[GFN1-xTB (tight binding)] cubic Ag₃CuI₄ (P-43m): cell volume per atom = 34.3 Å3/atom
[PBE] tetragonal GaIn₂N₃ (I4/mmm): cell volume per atom = 12.1 Å3/atom
[PBE] hexagonal HfB₂: cell volume per atom = 10.0 Å3/atom; vs measured: volume = 9.90 Å³/atom (diffraction)
[r2SCAN+rVV10] rhombohedral ordered Sc₀.₅Al₀.₅N (R-3m): cell volume per atom = 9.8 Å3/atom
[SevenNet-l3i5 (machine-learned potential)] rock-salt TaC, biaxially strained by +1% in the (001) plane: cell volume per atom = 11.4 Å3/atom; vs measured: unstrained TaC (Fm-3m): volume = 11.04 Å³/atom (diffraction)
[PBE] hexagonal close-packed Re, biaxially strained by -1.2% in the (0001) plane: cell volume per atom = 14.7 Å3/atom; vs measured: unstrained Re (P63/mmc): volume = 14.71 Å³/atom (diffraction)
[PBEsol+SOC] zinc-blende AlSb, -1.5% [001] uniaxial strain: cell volume per atom = 29.2 Å3/atom; vs measured: unstrained AlSb (F-43m): volume = 28.86 Å³/atom (diffraction)
[r2SCAN] cubic ZnLiP (F-43m), at a pressure of 12 GPa: cell volume per atom = 13.6 Å3/atom; vs measured: ZnLiP (F-43m) at ambient pressure: volume = 16.08 Å³/atom (diffraction)
[PBEsol] monoclinic Mo₂NbW (P2/m): cell volume per atom = 15.9 Å3/atom
[LAK] zinc-blende InP (F-43m), +2% uniaxial strain along [111]: cell volume per atom = 27.0 Å3/atom; vs measured: unstrained InP (F-43m): volume = 25.03 Å³/atom (diffraction)
[r2SCAN+D4] 2H-SiC, biaxially strained by +2% in the (0001) plane: cell volume per atom = 10.6 Å3/atom; vs measured: unstrained SiC (P63mc): volume = 10.34 Å³/atom (diffraction)
[r2SCAN] InAlN2 (P3m1), -0.8% biaxial strain in the (0001) plane: cell volume per atom = 12.8 Å3/atom
[GFN1-xTB (tight binding)] GaAlP2 (P3m1): cell volume per atom = 21.9 Å3/atom
[LDA] A15 IrV₃: cell volume per atom = 12.9 Å3/atom; vs measured: volume = 13.70 Å³/atom (diffraction)
[PBEsol] TaVWC2 (R3m): cell volume per atom = 11.3 Å3/atom
[AM05] rutile SnO₂, +0.5% [001] uniaxial strain: cell volume per atom = 12.6 Å3/atom; vs measured: unstrained SnO2 (P42/mnm): volume = 11.91 Å³/atom (diffraction)